compound & symmetry & system & method & remark & result & experiment \\
\hline
rhombohedral Li2O6TiW & R3 & - & PET-OMat-S (machine-learned potential) & - & C44 15.30 GPa; Poisson's ratio νH in the Hill approximation 0.320; longitudinal sound velocity vl (polycrystalline) 5.042 km/s; polycrystalline shear wave velocity 2.592 km/s; Debye temperature (elastic) 389.0 K & - \\
tetragonal AlCo6Mo & P4/mmm & - & PET-OMat-S (machine-learned potential) & - & C44 146.9 GPa; Poisson's ratio νH in the Hill approximation 0.279; longitudinal sound velocity vl (polycrystalline) 6.017 km/s; polycrystalline shear wave velocity 3.333 km/s; Debye temperature (elastic) 491.8 K & - \\
trigonal Ge3SSeTe & P3m1 & - & PET-OMat-S (machine-learned potential) & - & C44 25.77 GPa; Poisson's ratio νH in the Hill approximation 0.264; longitudinal sound velocity vl (polycrystalline) 3.400 km/s; polycrystalline shear wave velocity 1.925 km/s; Debye temperature (elastic) 219.6 K & - \\
chalcopyrite CdSnP2 & I-42d & on the lattice of CdSnAs2 & DFT-PBEsol & doubtful & C44 34.77 GPa; Poisson's ratio νH in the Hill approximation 0.202; longitudinal sound velocity vl (polycrystalline) 4.125 km/s; polycrystalline shear wave velocity 2.522 km/s; Debye temperature (elastic) 273.0 K & unstrained CdSnP2 (chalcopyrite, I-42d): Debye temperature = 264 K \\
tetragonal CoLuMnSi2 & I-4m2 & - & SevenNet-0 (machine-learned potential) & - & C44 60.58 GPa & - \\
rhombohedral AlGa5N6 & R3 & - & GFN1-xTB (tight binding) & - & C44 41.65 GPa; Poisson's ratio νH in the Hill approximation 0.274; Vickers hardness predicted by an empirical model 7.852 GPa; longitudinal sound velocity vl (polycrystalline) 5.806 km/s; polycrystalline shear wave velocity 3.241 km/s; Debye temperature (elastic) 458.7 K & - \\
rhombohedral Al2InN4Sc & R3m & - & PET-MAD-S 1.6+D3(BJ) (machine-learned potential) & - & C44 140.1 GPa & - \\
hexagonal F5SiY3 & P-62m & - & PET-MAD-S 1.6 (machine-learned potential) & - & C44 9.61 GPa & - \\
W & Im-3m & - & DFT (LDA) & - & C44 149.7 GPa; Poisson's ratio νH in the Hill approximation 0.298; longitudinal sound velocity vl (polycrystalline) 5.263 km/s; polycrystalline shear wave velocity 2.825 km/s; Debye temperature (elastic) 376.5 K & C44 = 151 GPa (bcc, single crystal, 298 K), Poisson's ratio = 0.28 (wire), longitudinal speed of sound = 5208 m/s, or 5.208 km/s (bcc, polycrystal), transverse speed of sound = 2887 m/s (293 K), Debye temperature = 400 K (low-temperature value) \\
trigonal In4SSeTe2 & P3m1 & - & PET-OMat-S+D3(BJ) (machine-learned potential) & - & C44 7.93 GPa & - \\
tetragonal CPV2 & P4/mmm & - & PET-MAD-S 1.6 (machine-learned potential) & - & C44 69.47 GPa; Poisson's ratio νH in the Hill approximation 0.299; longitudinal sound velocity vl (polycrystalline) 8.265 km/s; polycrystalline shear wave velocity 4.422 km/s; Debye temperature (elastic) 651.0 K & - \\
rhombohedral BiLi3Te3 & R3c & - & PET-MAD-S 1.6+D3(BJ) (machine-learned potential) & - & C44 9.04 GPa & - \\
trigonal AsIn2P & P3m1 & - & PET-OMat-S+D3(BJ) (machine-learned potential) & - & C44 23.07 GPa; Poisson's ratio νH in the Hill approximation 0.295; Vickers hardness predicted by an empirical model 4.139 GPa; longitudinal sound velocity vl (polycrystalline) 4.276 km/s; polycrystalline shear wave velocity 2.307 km/s; Debye temperature (elastic) 255.4 K & - \\
rhombohedral Co2FePt4 & R-3m & - & EAM (force field) & - & C44 58.24 GPa & - \\
trigonal CdHgS3Zn & P3m1 & - & Stillinger-Weber (force field) & - & C44 27.25 GPa; Poisson's ratio νH in the Hill approximation 0.314; longitudinal sound velocity vl (polycrystalline) 4.605 km/s; polycrystalline shear wave velocity 2.399 km/s; Debye temperature (elastic) 280.6 K & - \\
cubic AgS & F-43m & - & PBE+D3(BJ) & - & C44 5.61 GPa; Poisson's ratio νH in the Hill approximation 0.485; longitudinal sound velocity vl (polycrystalline) 3.665 km/s; polycrystalline shear wave velocity 0.619 km/s; Debye temperature (elastic) 74.80 K & - \\
tetragonal HfO9Pb3Ti2 & P4mm & - & SevenNet-l3i5 (machine-learned potential) & - & C44 21.00 GPa & - \\
cubic hafnium oxide & - & - & DFT-r2SCAN & - & C44 76.27 GPa; Poisson's ratio νH in the Hill approximation 0.304; longitudinal sound velocity vl (polycrystalline) 6.374 km/s; polycrystalline shear wave velocity 3.381 km/s; Debye temperature (elastic) 511.9 K & HfO2 (P21/c): Debye temperature = 484 K (polycrystal, from elastic constants, from sonic-resonance elastic moduli); HfO2 (phase not stated): Poisson's ratio = 0.25 (bulk value) \\
hexagonal N3TaV2 & P-6m2 & - & PET-OMat-S (machine-learned potential) & - & C44 201.3 GPa; Poisson's ratio νH in the Hill approximation 0.218; longitudinal sound velocity vl (polycrystalline) 8.271 km/s; polycrystalline shear wave velocity 4.965 km/s; Debye temperature (elastic) 773.4 K & - \\
rhombohedral AlCdHg4Sr2 & R-3m & - & PET-OMAD-S (machine-learned potential) & - & C44 6.04 GPa & - \\
w-indium nitride & - & - & PET-OMAD-S (machine-learned potential) & - & C44 42.76 GPa; Poisson's ratio νH in the Hill approximation 0.333; Vickers hardness predicted by an empirical model 7.323 GPa; longitudinal sound velocity vl (polycrystalline) 5.305 km/s; polycrystalline shear wave velocity 2.654 km/s; Debye temperature (elastic) 355.2 K & Vickers hardness = 11.2 GPa, Debye temperature = 660 K (wurtzite, calorimetric, calorimetry); InN (P63mc): C44 = 55 GPa (film, grazing-incidence inelastic x-ray scattering) \\
A-type Lu2O3 & P-3m1 & - & DFT-PBE & - & C44 85.72 GPa & - \\
tetragonal NaSb & P4/mmm & - & MACE-MPA-0 (machine-learned potential) & - & C44 11.70 GPa; Poisson's ratio νH in the Hill approximation 0.300; longitudinal sound velocity vl (polycrystalline) 3.534 km/s; polycrystalline shear wave velocity 1.889 km/s; Debye temperature (elastic) 210.8 K & - \\
tetragonal Al3CuPtRh3 & P4mm & - & PET-OMat-S (machine-learned potential) & - & C44 104.1 GPa; Poisson's ratio νH in the Hill approximation 0.315; longitudinal sound velocity vl (polycrystalline) 5.449 km/s; polycrystalline shear wave velocity 2.834 km/s; Debye temperature (elastic) 395.5 K & - \\
tetragonal scandium thiophosphate & I-4 & - & DFT-PBE & - & C44 6.53 GPa & - \\
YAl3 & Pm-3m & on the lattice of YPt3 & vdW-DF-cx & - & C44 100.4 GPa; Poisson's ratio νH in the Hill approximation 0.208; longitudinal sound velocity vl (polycrystalline) 7.793 km/s; polycrystalline shear wave velocity 4.733 km/s; Debye temperature (elastic) 606.3 K & - \\
tetragonal CoNi6Pt & P4/mmm & - & EAM (force field) & - & C44 112.4 GPa & - \\
hexagonal CoMoSi & P-62m & - & MACE-MPA-0 (machine-learned potential) & - & C44 173.3 GPa; Poisson's ratio νH in the Hill approximation 0.318; longitudinal sound velocity vl (polycrystalline) 7.049 km/s; polycrystalline shear wave velocity 3.644 km/s; Debye temperature (elastic) 525.1 K & - \\
trigonal Hg2Se3Te3Zn4 & P3m1 & - & DFT-r2SCAN & doubtful & C44 16.87 GPa; Poisson's ratio νH in the Hill approximation 0.339; longitudinal sound velocity vl (polycrystalline) 3.431 km/s; polycrystalline shear wave velocity 1.692 km/s; Debye temperature (elastic) 186.8 K & - \\
ScAlN2 & P4/mmm & at 6 GPa & SevenNet-0 (machine-learned potential) & - & C44 151.1 GPa & - \\
hexagonal Re3S3Sb2 & P-62m & - & PET-OMAD-S (machine-learned potential) & - & C44 72.87 GPa & - \\
CdHg6Se3Te4 & R3m & - & Stillinger-Weber (force field) & - & C44 15.03 GPa; Poisson's ratio νH in the Hill approximation 0.338; longitudinal sound velocity vl (polycrystalline) 2.950 km/s; polycrystalline shear wave velocity 1.459 km/s; Debye temperature (elastic) 154.8 K & - \\